Calculated properties

B3Ru2 (P6_3/mmc, No. 194) by r²SCAN (remark: without LO-TO splitting) => top optical phonon 723 cm⁻¹
RuGe4P4 (P1) by r²SCAN => largest shear thickness coupling k2 0.2 %, largest clamped film e31f 0.24 C/m², largest harvesting figure 0.34 GPa
AsIn2P (I-42d, No. 122), at 600 kelvin by r2SCAN+rVV10 => median free path (heat carriers) 360 nm, median speed (heat carriers) 2.3 km/s, median lifetime (heat carriers) 160 ps
Eu2VO4 (C2/m) by r2SCAN+U => volume 12.9 Å³ per atom [observed: Eu2VO4 (I4/mmm): volume 13.22 Å³/atom (diffraction)]
Ba3O6W (Fm-3m, No. 225), tungsten 4f core state, reference: tungsten, in space group 229 by r²SCAN => binding energy from the valence band top 32.91 eV, binding energy shift 1.51 eV, initial state part of the shift -0.09 eV, screening part of the shift 1.60 eV
Ge3SSe2 (C2/m, No. 12), p-type carriers by r2SCAN + SOC (remark: The undoped crystal's own electrons and holes change the coefficient by 10 μV/K or more up to 10¹⁸ per cm³ at 300 K, up to 10¹⁹ at 600 K and up to 10¹⁹ at 900 K, and the second set's often at heavier doping and lower temperature too. Those values hang on the gap, and on giving electrons and holes the same relaxation time. r2SCAN can close a real gap. HSE06 gives these bands a gap of 0.15 eV) => Seebeck coefficient at 900 K (doping 1e+18 per cm³) 48 μV/K, Seebeck coefficient at 900 K (doping 1e+19 per cm³) 87 μV/K, Seebeck coefficient at 900 K (doping 1e+20 per cm³) 129 μV/K
Bi4Th3 (I-43d, No. 220) by r2SCAN+rVV10 and r2SCAN => largest longitudinal e 0.33 C/m², largest longitudinal d 4.4 pC/N, largest shear d 7.6 pC/N, size of hydrostatic d 0.0 pC/N, largest longitudinal g 12.7 mV m/N, largest thickness coupling k2 0.2 %
Ba2O3Zn (C2/c, No. 15), p-type carriers by r2SCAN + SOC (remark: The holes are so heavy that they may hop rather than move in bands, which the calculation assumes) => Seebeck coefficient at 600 K (doping 1e+18 per cm³) 840 μV/K, Seebeck coefficient at 600 K (doping 1e+19 per cm³) 641 μV/K, Seebeck coefficient at 600 K (doping 1e+20 per cm³) 443 μV/K, Seebeck coefficient at 600 K (doping 1e+21 per cm³) 246 μV/K